First-principles data

## ZrMoN₂ (1 1 1) (space group No. 62)
r2SCAN results
surface energy per unit area: 2.09 J m⁻²

## CaMg2P2 (space group P-3m1)
AFQMC on cohesion (against r2SCAN) results
ΔE_coh (AFQMC − DFT): -0.06 eV atom⁻¹

## K₂Te (space group No. 225)
r2SCAN results
bulk modulus B: 14 GPa

## TaNiPt2 (space group I4/mmm), (112) surface, no spin
r2SCAN results
surface energy per unit area: 2.26 J m⁻²

## Pb₃Zr₂TiO₉ (112̄0) (space group No. 156)
r2SCAN results
surface energy per unit area: 1.04 J m⁻²

## Sb2O3 (space group Fd-3m)
r2SCAN+rVV10 results
bulk modulus B: 25 GPa
measured: bulk modulus 20 GPa (powder, X-ray diffraction in a diamond anvil cell)

## TiSn9O20 (space group C2/m)
r2SCAN results
E_f: -2.00 eV atom⁻¹

## Ti3NiO (space group Cmcm)
PBEsol results
bulk modulus B: 190 GPa

## CrMnSi₂ (0 2 1) (space group No. 4)
r2SCAN results
surface energy per unit area: 1.99 J m⁻²

## CaRhBi₂ (space group No. 129)
r2SCAN results
atomic volume: 25.8 Å³ per atom

## Ruddlesden-Popper K₃Mn₂F₇
r2SCAN+U results
magnetization M: 0.00 Bohr magnetons per atom

## V₇W₂Mo₂ (1 1 1) (space group No. 12)
r2SCAN results
work function: 4.19 eV